When an atomically thin sheet of HfPtSe10 is calculated with DFT-LDA, the vacuum work function is 5.57 eV.
We ran PBE+D3(BJ) on Cd2SeS in P-4m2 and found that its hole eff. mass (directional harmonic avg.) is 0.219 m0.
We ran DFT (PBE) on Sb2WO6 in Aea2 and found that its calculated VBM–CBM gap is 1.19 eV. As measured, Sb2WO6 (P-1) has a band gap of 2.38 eV (nanostructure, UV-vis absorption edge of a suspension).
We ran HSE06@PBE on WMoS2Se2 in P-6m2 (ε_[1-100] = +0.5%, uniaxial) and found that its calculated direct band gap is 1.070 eV. In the lab, WMoS2Se2 (alloy, P63/mmc) shows an optical gap of 1.74 eV (nanostructure, UV-Vis absorbance).
When TiMoSi4 in Amm2 is calculated with DFT (PBEsol), the volume is 13.9 Å³/atom.
When an atomically thin sheet of tungsten dioxide is calculated with PET-MAD-S 1.6 (machine-learned potential), the mean 2D Young's modulus is 230.6 N/m.
When MnCuAl4 in I422 is calculated with optB88-vdW, the calculated VBM–CBM gap is 0.00 eV.
When SbI3 in P63 is calculated with hybrid DFT (HSE06), the calculated direct band gap is 1.749 eV. In experiments on SbI3 (R-3), the band gap is 2.2 eV.
We ran PET-OMat-S (machine-learned potential) on TiPdGe in P-62m and found that its volume is 15.9 Å³/atom. In experiments on it, the volume is 15.52 Å³/atom (293 K, diffraction).
We ran PET-OMat-S (machine-learned potential) on MgZn3O4 in Pmm2 (-2% biaxial strain in the (001) plane) and found that its volume is 12.2 Å³/atom.
We ran DFT (PBE) on ZrTaNbN3 in Amm2 (ε_[100] = -0.75%, uniaxial) and found that its D(E) averaged from about 0.4 eV below to about 0.4 eV above EF is 0.322 states/eV per atom.
When ZnMn4O8 in R-3m is calculated with WC, the calculated VBM–CBM gap is 0.00 eV.
We ran PBE+U on BaTa2V2O11 in R-3m and found that its formation energy from the elements is -3.04 eV per atom.
When BaPbSn2O6 in I4mm is calculated with revTPSS, the calculated VBM–CBM gap is 1.22 eV.
We ran DFT (PBEsol) on InAgSe in Pmmm (P = 15 GPa) and found that its D_calc is 7.736 g/cm3, its average nearest-neighbour interatomic distance is 2.531 angstrom and its mean distance d_avg of the 4 nearest atoms from the Se site is 2.470 angstrom.
When Sr2TiFeO6 in Fm-3m (+3% strain along [110], no Poisson relaxation) is calculated with vdW-DF2, the σ_uniaxial (tensile > 0) is 2.466 GPa.
We ran DFT-LDA on HfTiS4 in P-3m1 (remark: without LO-TO splitting) and found that its highest-frequency Γ mode without LO–TO splitting is 366 1/cm.
When YSiGeNbO8 in I-4m2 is calculated with MACE-MPA-0 (machine-learned potential) (remark: without LO-TO splitting), the highest-frequency Γ mode without LO–TO splitting is 981 1/cm.
We ran DFT (PBEsol) on Fe3NiB2 in Fmm2 (biaxially strained by -1% in the (001) plane) and found that its D(E) averaged from about 0.2 eV below to about 0.2 eV above EF is 0.796 states/eV per atom, its degree of spin polarisation around EF is -10.62 % and its largest atomic spin magnetic moment is 1.766 μB.
We ran DFT (r2SCAN) on Heusler LiPd2Ga and found that its minimum optical phonon frequency ω_min at the Γ point (imaginary modes negative) is 143.2 1/cm.
We ran DFT (PBE) on CaSi6N8 in Imm2 (remark: doubtful: it includes the strain energy of another functional's geometry) and found that its formation energy from the elements is -1.00 eV per atom.
When ordered Hf0.5Ti1.5N in Amm2 (ε_[010] = -0.5%, uniaxial) is calculated with DFT (PBEsol), the D(E) averaged from about 0.2 eV below to about 0.2 eV above EF is 0.475 states/eV per atom, the elastic strain energy is 0.406 meV/atom and the σ_uniaxial (tensile > 0) is -1.803 GPa.
We ran DFT (PBE) on MnPtNi6 in P4/mmm and found that its D_calc is 10.56 g/cm3, its average nearest-neighbour interatomic distance is 2.535 angstrom, its lattice constant a is 5.116 angstrom, its lattice constant c is 3.619 angstrom and its mean distance d_avg of the 12 nearest atoms from the Pt site is 2.572 angstrom.
We ran PW91 on magnesium metagermanate in Cm (ε_[100] = +1%, uniaxial) and found that its calculated VBM–CBM gap is 0.39 eV. In experiments on unstrained MgGeO3 (Pbca), the optical gap is 5.68 eV (polycrystal, 295 K, diffuse reflectance).
When ordered Zr0.5Ti0.5O2 in C2/m is calculated with DFT (PBEsol), the lattice constant a is 12.70 angstrom, the b is 3.864 angstrom, the lattice constant c is 6.764 angstrom, the D_calc is 4.249 g/cm3, the average nearest-neighbour interatomic distance is 1.908 angstrom and the β (conventional cell) is 107.0 degrees. In experiments on Zr0.5Ti0.5O2 (orthorhombic, Pbcn), the density is 5.15 g/cm³ (theoretical density from unit cell).
We ran GLLB-SC on ScBiAl2O6 in R3 (+1.6% strain along [1-100], no Poisson relaxation) and found that its calculated VBM–CBM gap is 5.14 eV.
When Sr2TiRuO6 in P4/mmm is calculated with DFT-LDA, the volume is 11.4 Å³/atom.
We ran DFT (r2SCAN) on TiSiC2 in P3m1 (biaxially strained by -1% in the (0001) plane) and found that its volume is 11.6 Å³/atom.
We ran DFT (PBE) on antiperovskite Sc3AlC in Pm-3m and found that its volume is 18.4 Å³/atom.
When ordered Ge0.5Si0.5O2 in Cmmm (P = 1.5 GPa) is calculated with DFT (PBEsol) (remark: without LO-TO splitting), the highest-frequency Γ mode without LO–TO splitting is 879 1/cm.
We ran DFT (PBE) on MgCuNF in P3m1 and found that its minimum optical phonon frequency ω_min at the Γ point (imaginary modes negative) is -80.89 1/cm.
We ran PBE0@PBE on baddeleyite-type hafnium dioxide and found that its calculated direct band gap is 6.596 eV. Experiment gives HfO2 (P21/c) a smallest direct gap of 5.61 eV (monoclinic, powder, 300 K, diffuse reflectance).